Simulation summary

* orthorhombic CaSiN2, N_i, growth conditions giving the lowest defect formation energy: r2SCAN with HSE06 band edges (remark: further charges may be stable) formation energy E_f of the defect with charge +3 for a Fermi level at the top of the valence band 1.10 eV
* Ti8FeRh3 (P4/mmm): r2SCAN meta-GGA A^U 0.08
* Ba4IrAu (I4/mcm): r2SCAN meta-GGA modulus of the iridium nuclear quadrupole coupling e²Qq/h 291 MHz, highest-frequency Ir NQR line 158 MHz, gold electric field gradient (V_zz) -0.92 ×10²¹ V/m², asymmetry parameter η of the Au EFG tensor 0.00, modulus of the gold nuclear quadrupole coupling e²Qq/h 12.1 MHz, highest-frequency Au NQR line 6.06 MHz
* BaPtAuAs2 (P4/nmm, tetragonal), 197Au Mössbauer effect: r2SCAN meta-GGA ΔE_Q(Au) -0.24 mm/s, gold electric field gradient (V_zz) -2.26 ×10²¹ V/m², asymmetry parameter η of the Au EFG tensor 0.00
* LiBaAs (P-6m2, hexagonal), H_i: DD-RSH-CAM charge-state transition level (1+/1−) referenced to the VBM 0.34 eV, charge-state transition level (1+/1−) under the CBM 0.99 eV
* gamma-Ge3N4 (Fd-3m), electrons: HSE06+SOC Seebeck coefficient at 900 K and a carrier concentration of 1e+18 cm⁻³ -613 μV/K, Seebeck coefficient at 900 K and a carrier concentration of 1e+19 cm⁻³ -416 μV/K, Seebeck coefficient at 900 K and a carrier concentration of 1e+20 cm⁻³ -226 μV/K, Seebeck coefficient at 900 K and a carrier concentration of 1e+21 cm⁻³ -80 μV/K
* SrIrCl6 (C2/c, monoclinic), 193Ir Mössbauer effect: r2SCAN+rVV10 ΔE_Q(Ir) -2.73 mm/s, iridium electric field gradient (V_zz) -17.6 ×10²¹ V/m², asymmetry parameter η of the Ir EFG tensor 0.18
* ilmenite-type TiSnO3 (R-3, rhombohedral), Cr_Ti, growth conditions giving the lowest defect formation energy: r2SCAN+rVV10 with HSE06 band edges (remark: further charges may be stable) formation energy for E_F in the middle of the band gap 0.03 eV
* Cu(111) on K-ended KMgF3(001) (cubic perovskite structure): r2SCAN+rVV10 interface spacing 3.01 angstrom
* C2HN3 (Cmc2_1, orthorhombic), at 600 kelvin: r2SCAN meta-GGA single-grain lattice thermal conductivity κ_l (a axis, 100 nm grain) 28 W/m·K, b-axis lattice thermal conductivity of a single 100 nm grain 29 W/m·K, grain-interior phonon thermal conductivity parallel to c at 100 nm grain size 36 W/m·K
* InAlN2 (I-42d), interstitial N: r2SCAN with HSE06 band edges (remark: further charges may be stable) charge-state transition level (3+/2+) referenced to the VBM 0.18 eV
* Ca5Al2N4 (Cmce, orthorhombic): r2SCAN meta-GGA heat of formation -1.06 eV/atom
* Y2ZrIr2In3 (Amm2, orthorhombic): r2SCAN meta-GGA iridium electric field gradient (V_zz) 27.2 ×10²¹ V/m², asymmetry parameter η of the Ir EFG tensor 0.62, modulus of the iridium nuclear quadrupole coupling e²Qq/h 536 MHz, highest-frequency Ir NQR line 285 MHz
* MnRhAu2 (P4/mmm, tetragonal): r2SCAN meta-GGA gold electric field gradient (V_zz) 11.9 ×10²¹ V/m², asymmetry parameter η of the Au EFG tensor 0.16, modulus of the gold nuclear quadrupole coupling e²Qq/h 157 MHz, highest-frequency Au NQR line 79.0 MHz
* glassy SiNO (atomic ratio Si:N:O = 40:40:20), Co_Si: HSE06 hybrid DFT (remark: this method missed its lab check in oxides; a learned potential made the glass) standard deviation of the vertical +1 → 0 trap level above the valence band edge, taken over sites 0.84 eV, standard deviation of the vertical 0 → -1 trap level above the valence band edge, taken over sites 1.08 eV
* Nb4FeC2 (Cmcm, orthorhombic): r2SCAN+SOC magnetic anisotropy constant K 0.33 MJ/m³, anisotropy field B_a 4.0 T
* TaRuIrPt (Pmmm, orthorhombic): r2SCAN meta-GGA asymmetry parameter η of the Ta EFG tensor 0.74, ruthenium electric field gradient (V_zz) -2.37 ×10²¹ V/m²
* BiFeIO6 (P-31c, trigonal): r2SCAN shifted to the HSE06 gap linear absorption coefficient (direct transitions, 589 nm) 14 per μm
* Pb2VO2(SeO3)2Cl (P21), on the r2SCAN structure: G0W0@PBE computed E_gap 3.11 eV [experimental value: Pb2VO2(SeO3)2Cl (monoclinic): band gap = 2.41 eV]
* RbNiPaS3 (Cmcm, orthorhombic): r2SCAN shifted to the HSE06 gap linear absorption coefficient (direct transitions, 589 nm) 20 per μm
* Mg2ScTa3N6 (C2/m, monoclinic): r2SCAN meta-GGA luminous transmittance T_lum for a 10 nm thin film 63 %
* FrPoF6 (R-3m, rhombohedral): HSE06 hybrid DFT computed E_gap 1.58 eV
* Pd3Pt (Cmmm, orthorhombic): r2SCAN meta-GGA platinum electric field gradient (V_zz) -0.38 ×10²¹ V/m², asymmetry parameter η of the Pt EFG tensor 0.55
* Ag5SbS4 (Cmc2_1, orthorhombic), single point on the r2SCAN geometry: G0W0@PBE computed E_gap 1.35 eV [experimental value: band gap = 1.62 eV (stephanite, powder, diffuse reflectance spectroscopy)]
* CuAuBi (P-3m1, trigonal): r2SCAN+rVV10 modulus of the gold nuclear quadrupole coupling e²Qq/h 117 MHz, highest-frequency Au NQR line 58.4 MHz
* BiSb3Te3S3 (Cm), electrons: HSE06+SOC highest power factor normalised by the relaxation time at 900 K with a Seebeck coefficient of magnitude no less than 100 microvolts per K 26 ×10¹⁰ W/(m K² s)
* Nb2Co2Pt (P4/mbm, tetragonal): r2SCAN+SOC magnetic anisotropy constant K 0.12 MJ/m³, MAE 0.027 meV per magnetic atom
* α-cristobalite GeO2, Cr_Ge, growth conditions giving the lowest defect formation energy: r2SCAN with HSE06 band edges formation energy E_f of the defect with charge +1 for a Fermi level at the top of the valence band -1.26 eV, formation energy E_f of the defect with charge 0 for a Fermi level at the top of the valence band 1.17 eV
* Ga2O3 (Pbcn, orthorhombic), Cr_Ga, growth conditions giving the lowest defect formation energy: r2SCAN with HSE06 band edges formation energy for E_F in the middle of the band gap 0.17 eV
* NaSnN (P6_3mc, hexagonal): r2SCAN meta-GGA powder d_eff 9.91 pm/V, maximum second-order NLO coefficient d for co-polarized fundamental and SH waves 11.0 pm/V
* BaAg2GeSe3S (P1): r2SCAN+rVV10 Ge a-axis RMS displacement at 298 K 0.102 angstrom, RMS atomic displacement (Ge, b axis, 298 K) 0.105 angstrom, rms vibrational amplitude of germanium in the c direction at 298 K 0.103 angstrom, Se a-axis RMS displacement at 298 K 0.121 angstrom, RMS atomic displacement (Se, b axis, 298 K) 0.118 angstrom, rms vibrational amplitude of selenium in the c direction at 298 K 0.118 angstrom
* Y3RhAu (P-1, triclinic), 197Au Mössbauer effect: r2SCAN meta-GGA ΔE_Q(Au) -0.75 mm/s, gold electric field gradient (V_zz) -6.59 ×10²¹ V/m², asymmetry parameter η of the Au EFG tensor 0.69